monoclinic NiP2 by HSE06 + SOC => undoped thermopower S at 600 K with relaxation time inversely proportional to the DOS -556 μV K⁻¹, undoped thermopower S at 900 K with relaxation time inversely proportional to the DOS -445 μV K⁻¹
CoSr2N [P4/mmm, tetragonal] by DFT-r2SCAN => Néel temperature 245 K, T_MF 733 K, energy width of the spin-wave spectrum 409 meV, maximum magnon velocity v_max 230 km s⁻¹
Au2Ag2Cu3 [C2/m, monoclinic], 197Au Mössbauer spectrum by DFT-r2SCAN => gold quadrupole splitting Δ 0.21 mm/s, V_zz at the Au nucleus 1.99 ×10²¹ V/m², EFG asymmetry (Au) 0.12
PtNi3 [P6_3/mmc, hexagonal] by r2SCAN + SOC => local orbital moment on Ni for spin quantisation along the c axis 0.044 Bohr magnetons, local orbital moment on Ni for spin quantisation along the a axis 0.046 Bohr magnetons
RuFeLa [Imma, orthorhombic] by r2SCAN + SOC => local orbital moment on Ru for spin quantisation along the a axis 0.006 Bohr magnetons, Ru orbital moment for magnetization along [0 1 −0.56] 0.022 Bohr magnetons
ErAu2/β-Ga2O3(-201) interface by r2SCAN with HSE06 band edges (remark: this method failed its lab check; 4f levels left out) => E_c − E_F at the interface -0.16 eV, E_F − E_v at the interface 4.35 eV
PtTaS5 [Cmcm, orthorhombic], conduction-band electrons by r2SCAN + SOC (remark: The undoped crystal's own electrons and holes change the coefficient by 10 μV/K or more up to 10²⁰ per cm³ at 300 K, up to 10²⁰ at 600 K and up to 10²¹ at 900 K, and the second set's often at heavier doping and lower temperature too. Those values, of which some even have their sign reversed, hang on the overlap, and on giving electrons and holes the same relaxation time. r2SCAN can close a real gap. HSE06 gives these bands no gap) => (S²σ/τ)_max at T = 600 K 0.43 ×10¹⁰ W/(m K² s)
In2AuAgO4 [P-6m2, hexagonal] by DFT-r2SCAN => V_zz at the Au nucleus -27.9 ×10²¹ V/m², EFG asymmetry (Au) 0.00, Au quadrupolar coupling constant C_Q (absolute value) 369 MHz, frequency of the uppermost Au NQR line 184 MHz
CuIr2Ta [I4/mmm, tetragonal], 193Ir Mössbauer spectrum by DFT-r2SCAN => iridium quadrupole splitting Δ 2.50 mm/s, V_zz at the Ir nucleus 16.2 ×10²¹ V/m², EFG asymmetry (Ir) 0.00
BiRb3F7 [Cm, monoclinic] by DFT-r2SCAN => total magnetic moment per atom 0.00 μ_B/atom
SnAuCa2 [P4/mmm, tetragonal], 197Au Mössbauer spectrum by DFT-r2SCAN => gold quadrupole splitting Δ -0.27 mm/s, V_zz at the Au nucleus -2.52 ×10²¹ V/m², EFG asymmetry (Au) 0.00
Tl3Y3USe8 [R-3m] by r2SCAN+rVV10 => magnetic polarization J 0.051 T
OsSb2 [Pnnm] by AM05 => ΔH_f -0.01 eV/atom [experiment: formation enthalpy -22.2 kJ/mol (powder, high-temperature direct synthesis calorimetry)]
Pt2Fe [Immm, orthorhombic] by DFT-r2SCAN => EFG asymmetry (Fe) 0.17, V_zz at the Pt nucleus 6.13 ×10²¹ V/m², EFG asymmetry (Pt) 0.46
CsGa7 [R-3m] by HSE06 + SOC => undoped thermopower S at room temperature with relaxation time inversely proportional to the DOS 43 μV K⁻¹
Ag2HgGeTeS3 [Cm] by r2SCAN+rVV10 => V_zz at the Ge nucleus 1.32 ×10²¹ V/m², Ge quadrupolar coupling constant C_Q (absolute value) 6.24 MHz, frequency of the uppermost Ge NQR line 1.01 MHz
Cu0.25Mg0.75WO4 [P2/c, monoclinic], random solid solution by DFT-r2SCAN => mean magnitude of m_s(Cu) inside atomic spheres 0.70 Bohr magnetons
PtNbTa3 [P2_1/m, monoclinic] by DFT-r2SCAN => V_zz at the Pt nucleus 19.9 ×10²¹ V/m², EFG asymmetry (Pt) 0.58
BiSeBr [Pnma, orthorhombic] by r2SCAN+rVV10 and r2SCAN => effective mass of the hole polaron 1.4 m_e
Pd3Fe [I4/mmm, tetragonal] by r2SCAN + SOC => local orbital moment on Fe for spin quantisation along the a axis 0.068 Bohr magnetons
Zn9Ir2Ca [I4_1/amd, tetragonal] by DFT-r2SCAN => Ir quadrupolar coupling constant C_Q (absolute value) 272 MHz, frequency of the uppermost Ir NQR line 150 MHz
Bi2IrTi6 [P-62m, hexagonal] by DFT-r2SCAN => V_zz at the Ir nucleus 36.8 ×10²¹ V/m², EFG asymmetry (Ir) 0.09, Ir quadrupolar coupling constant C_Q (absolute value) 725 MHz, frequency of the uppermost Ir NQR line 363 MHz
AuCu3La3 [Imm2, orthorhombic] by DFT-r2SCAN => V_zz at the Au nucleus 29.8 ×10²¹ V/m², EFG asymmetry (Au) 0.40, Au quadrupolar coupling constant C_Q (absolute value) 394 MHz, frequency of the uppermost Au NQR line 202 MHz
Au2RuZr [P4/mmm, tetragonal] by DFT-r2SCAN => V_zz at the Au nucleus 14.0 ×10²¹ V/m², EFG asymmetry (Au) 0.23, Au quadrupolar coupling constant C_Q (absolute value) 185 MHz, frequency of the uppermost Au NQR line 93.4 MHz